## CuPt-ordered GaInSb2, (11-20) slab, 11.2 Å film
GGA-PBE results
electron affinity: 4.0 eV

## 1T-HfSe2 [P-3m1], sheet, 3 layers
DFT-LDA results
electron affinity: 5.4 eV

## β-NaFeO2-type zinc germanium dinitride, (1 0 0) slab, 10.9 Å film
GGA-PBE results
electron affinity: 4.4 eV

## beta-Ga2O3 [C2/m], (100) surface, 11.9 Å film
r2SCAN meta-GGA results
electron affinity: 4.5 eV
lab value: electron affinity 4 eV (single crystal, (100) face, photoemission spectroscopy)